Compound, Space group, expt., Method, Remark, Bulk modulus B [GPa]
RbTi2P3O12, #167, "bulk modulus = 104 GPa (R-3c, single crystal, high-pressure single-crystal XRD)", rVV10, -, 116
pyrite cobalt disulfide, -, "bulk modulus = 118.3 GPa (cattierite, single crystal, isothermal, linear P-V fit to 3.6 GPa, static compression)", revPBE, -, 112
L12 Ni3Fe, -, -, GGA-PBE, -, 196
geikielite (magnesium titanate), -, "bulk modulus = 161 GPa (single crystal, high-pressure single-crystal X-ray diffraction)", "revPBE+D3, under hydrostatic pressure", -, 168
smithsonite (zinc carbonate), #167, bulk modulus = 124 GPa, revPBE+D3, -, 124
rocksalt sodium bromide, #225, "bulk modulus = 19.9 GPa (rocksalt, 293 K)", revTPSS, -, 19
NiCeC2, #38, -, "PBEsol, Reuss's bound at 300 K, on the crystal relaxed again in that", -, 152
NaCl-type calcium telluride, -, bulk modulus = 41.8 GPa (high-pressure X-ray diffraction), MS2, -, 39
zincblende cadmium sulfide, -, "CdS (wurtzite, P63mc): bulk modulus = 62 GPa (298 K)", HSE06+D3, -, 66
matlockite-type strontium fluorochloride, #129, bulk modulus = 53.7 GPa, RPBE, -, 38
delafossite CrPdO2, -, -, "MS2, Reuss's bound, as under hydrostatic pressure", -, 177
γ′-Ni3Al, Pm-3m, "bulk modulus = 165 GPa (powder, energy-dispersive XRD in diamond anvil cell)", r2SCAN meta-GGA, -, 203
monoclinic copper germanium sulfide, #9, -, r²SCAN+D4, -, 85
chalcopyrite zinc tin arsenide, -, -, SCAN, -, 62
hcp yttrium, #194, bulk modulus = 41.2 GPa (CRC Handbook value), rVV10, -, 43
KPb2Cl5, P21/c, -, r²SCAN0, it relaxed far from the starting structure, 24
alpha-tungsten, -, "bulk modulus = 310 GPa (bcc, 298 K)", BLYP, -, 278
Bi2Ge3O9, #176, -, GGA-PBEsol, -, 48
LaPO4, P21/c, bulk modulus = 99 GPa (monazite), B3LYP, -, 106
CsCl-type CsBr, Pm-3m, "bulk modulus = 15.93 GPa (cesium chloride, single crystal, from stiffness constants)", optB86b-vdW, -, 17
magnesium aluminate spinel, -, "bulk modulus = 190.8 GPa (cubic spinel, 300 K, high-pressure synchrotron powder XRD)", "PET-MAD, Reuss's bound at 300 K, on a structure that the potential relaxed and DFT didn't", -, 182
bismuth silicon oxide, #197, "bulk modulus = 63 GPa (powder, synchrotron X-ray diffraction under pressure)", PBE0, -, 59
titanite-type CaSi2O5, C2/c, "bulk modulus = 178.2 GPa (titanite A2/a, isothermal, A2/a phase stable above about 0.2 GPa, K' fixed at 4, high-pressure X-ray diffraction)", r²SCAN0, -, 192
gray arsenic, #166, "bulk modulus = 41.2 GPa (single crystal, single-crystal X-ray diffraction in helium at room temperature)", revTPSS, -, 46